Computed values

- tetragonal HfCo4Al8 [I4/mmm, #139], +4.5% biaxial strain in the (110) plane, other dimensions held: PBEsol electronic density of states near the Fermi level (within about 0.4 eV) 0.665 states/eV per atom, strain energy per atom 54.21 meV/atom, mean in-plane stress (negative in compression) 13.00 GPa
- anatase TiO2 [I4_1/amd, #141], -2% biaxial strain in the (001) plane: PBEsol+D3(BJ) strain energy per atom 8.065 meV/atom, mean in-plane stress (negative in compression) -5.631 GPa
- WSSe, sheet, +1% biaxial strain in its plane: HSE06 (remark: doubtful) IP 6.2 eV
- rhombohedral AgPO3 [R3m, #160]: GW (G₀W₀@PBEsol) computed direct band gap 3.607 eV
- Sn2Si6C7Ge [P3m1]: PBEsol (remark: doubtful) electronic density of states near the Fermi level (within about 0.4 eV) 0.114 states/eV per atom
- LaMnSi2 [Cmcm], -3% biaxial strain in the (100) plane, other dimensions held: LDA net spin moment 0.4 μ_B/atom; vs observed: unstrained LaMnSi2 (Cmcm): saturation moment per atom = 0.45 μB (powder, 4.2 K, magnetisation extrapolated to infinite field)
- orthorhombic KScHf2O6 [Pmm2, #25]: PET-OMat-S (machine-learned potential) lowest q = 0 optical phonon frequency ν_opt (minus sign if imaginary) 19.40 1/cm
- hexagonal Mn3Cu3AsP2 [P-62m, #189]: PET-OMat-S (machine-learned potential) (remark: not the ground state) lowest q = 0 optical phonon frequency ν_opt (minus sign if imaginary) -94.17 1/cm
- Mg2SeTe [R3m]: r²SCAN electron effective mass 0.22 m0
- orthorhombic TiTaGe2Si2 [F222, #22], +3% shear strain between [010] and [001]: PBEsol electronic density of states near the Fermi level (within about 0.2 eV) 0.283 states/eV per atom, strain energy per atom 3.669 meV/atom, shear stress component 2.633 GPa
- trigonal Al2CS [P3m1, #156]: revPBE (remark: doubtful: it includes the strain energy of another functional's geometry) formation energy -0.5 eV/atom
- InW3 [Fm-3m]: PET-MAD-S 1.6 (machine-learned potential) incompressibility 244 GPa